PBE gives S substituting for P (S_P) in In2PSb [R3m] (14.3% S doping) a lattice parameter a of 4.489 Å, a c-axis length of 21.80 Å, an avg. dopant–NN distance (4 neighbors) of 2.757 Å and a relative variation of the volume per atom of 1.270 %.

PBEsol predicts that As substituting for Sn (As_Sn) in SnGe5 [C2/m] (25% As doping) has a lattice parameter a of 13.64 Å, a lattice parameter b of 4.111 Å, a c-axis length of 11.61 Å, an avg. dopant–NN distance (4 neighbors) of 2.518 Å and a relative variation of the volume per atom of -0.897 %.

PBE predicts that coesite (silica) has a lattice parameter a of 7.263 Å, a lattice parameter b of 12.54 Å, a c-axis length of 7.248 Å and a β angle of the conventional unit cell of 120.0 degrees. When it is measured, a = 7.146, b = 12.392, c = 7.178 Å (single crystal, single-crystal X-ray diffraction, on the paper's own axes).

PBEsol gives EuMnCoAs2 [I-4m2] a lattice parameter a of 3.930 Å, a c-axis length of 10.53 Å, a density ρ of 8.492 g/cm^3, a mean NN distance of 2.462 Å and a shortest interatomic distance of 2.295 Å.

r2SCAN predicts that O substituting for N (O_N) in willemite-II silicon nitride (6.25% O doping) has a lattice parameter a of 6.459 Å, an avg. dopant–NN distance (3 neighbors) of 1.817 Å and a relative variation of the volume per atom of 0.789 %.

PBE predicts that a (010)-oriented film of HZO (HfZrO4) (thickness ≈ 10 Å, indices referred to the ordered cell) has a lattice parameter a of 5.105 Å, a lattice parameter b of 5.295 Å, a mean NN distance of 2.065 Å and a thickness between the outermost atoms of 9.374 Å.

LDA predicts that Ta2VCN2 [Amm2] has a lattice parameter a of 2.866 Å, a lattice parameter b of 8.923 Å, a c-axis length of 5.047 Å, a density ρ of 11.65 g/cm^3, a mean NN distance of 1.985 Å and a shortest interatomic distance of 1.901 Å.

PBEsol gives rhombohedral Sb [R-3m] a lattice parameter a of 4.325 Å and a c-axis length of 11.04 Å. In experiments on it, a = 4.307, c = 11.273 Å (A7, 299 K).

PBEsol gives Cd substituting for In (Cd_In) in ScInN2 [I41/amd] (25% Cd doping) a lattice parameter a of 4.564 Å, a c-axis length of 9.189 Å, an avg. dopant–NN distance (6 neighbors) of 2.356 Å and a relative variation of the volume per atom of 0.360 %.

r²SCAN+rVV10 gives Sn2GeZnO4 [Pm] a lattice parameter a of 4.647 Å, a lattice parameter b of 3.876 Å, a c-axis length of 7.164 Å, a density ρ of 5.655 g/cm^3, a mean NN distance of 2.027 Å and a β angle of the conventional unit cell of 90.28 degrees.

PBEsol gives perovskite potassium magnesium fluoride a lattice parameter a of 3.985 Å. When it is measured, a = 3.973 Å (perovskite, pseudocubic one-formula cell).

PBEsol gives BeFeNiSi [F-43m] a lattice parameter a of 5.348 Å.